- orthorhombic Cu9Al (No. 57): r2SCAN formation energy -0.02 eV atom⁻¹
- orthorhombic ScBO3 (100) surface (No. 63): r2SCAN surface energy σ 0.78 J/m²
- α-Sr2VO4 (I4/mmm): r2SCAN+U cell volume per atom 13.3 Å^3/atom [experiment: volume 13.22 Å³/atom (diffraction)]
- orthorhombic AcSBr (011) surface (No. 62): r2SCAN+rVV10 surface energy σ 0.63 J/m²
- NaScTi2Se2S4 (C2/m): r2SCAN calculated band gap Eg 0.63 eV
- PbCdS2 (R-3m): r2SCAN+rVV10 bulk modulus K 72 GPa
- rhombohedral Zn4InAsSe4 (11-20) surface (No. 160): r2SCAN+rVV10 ionization energy 5.54 eV
- tetragonal Li2BaO2 (No. 127): HSE06 formation energy -2.05 eV atom⁻¹
- rhombohedral Al2GeSe4 (No. 166): HSE06+D3 calculated band gap Eg 1.56 eV
- rhombohedral KBiS2 (No. 166): r2SCAN+rVV10 cell volume per atom 26.8 Å^3/atom [experiment: volume 27.18 Å³/atom (293 K, diffraction)]
- tetragonal Ba2Nd2Zn2H (No. 82): r2SCAN+rVV10 volumetric mass density 5.59 g/cm^3, energy relative to the most stable decomposition products 77 meV/atom, density of states at the Fermi level 0.73 per eV per atom
- monoclinic Li2HgAl2S5 (10-2) surface (No. 5): r2SCAN surface energy σ 0.59 J/m²